Simulation summary

## ordered BaSe0.25Te0.75 [Cmmm], neutral vacant Ba site (next to 2 Se and 4 Te), 32-atom cell
DD-r²SCANH results
remark: doubtful: the k-mesh, or the interpolation on it, may be too coarse
calculated max. energy gap near EF: 2.134 eV

## RhPt3Al4 [R3], Pb substituting for Al (next to 6 Al, 5 Pt and 2 Rh), 1 in 16
PBEsol results
N(E) within ~0.4 eV of EF: 0.395 states/eV per atom

## TiCo5 [Cm]
PBEsol results
volume: 10.9 Å³/atom

## magnesium tetraphosphide [P21/c]
HSE06 results
volume: 19.5 Å³/atom
expt.: volume 19.46 Å³/atom (diffraction)

## neptunium monosulfide [Fm-3m], (001) slab, 10.8 Å film
PBEsol+D4 results
surface energy per unit area: 1.56 J m⁻²

## Ni5GeS2 [I4/mmm], Br replacing S, 1 in 8
r²SCAN+rVV10 results
remark: doubtful: the cells may be in different spin or electronic states, so their differences needn't come from the stated change
N(E) within ~0.4 eV of EF: 0.530 states/eV per atom
total magnetic moment per cell: 5.095 μ_B

## Ca2Zn2P3 [P-1], O substituting for P (next to 3 Ca and 4 Zn), 1 in 12
r²SCAN+D4 results
remark: doubtful: the moment doesn't fit the electron count, so bands are partly filled on this k-mesh
total magnetic moment per cell: 0.725 μ_B
largest on-site spin moment: 0.063 μ_B

## HfNAt [Pmmn], sheet, 1 layer
HSE06+D3 results
calculated E_gap: 2.02 eV

## Mo4Te5Se2S, sheet
sX-LDA results
remark: doubtful: it includes the strain energy of another functional's geometry
mixing energy relative to isostructural Mo2SeS3 and Mo2Te3Se sheets: -0.920 meV/atom

## Ta3CN2 [P-6m2], H replacing N (site 1 of 2), 1 in 16
PBEsol results
energy of substitution: 4.07 eV

## Ru2RhCo3 [P3m1], (11-20) surface, 3.9 Å film
PBEsol results
surface energy per unit area: 3.04 J m⁻²

## ordered Hg0.5Zn0.5Se [P3m1], neutral vacant Se site (site 6 of 8), 48-atom cell
HSE06 results
calculated max. energy gap near EF: 0.335 eV
calculated highest occupied to lowest unoccupied eigenvalue gap: 0.335 eV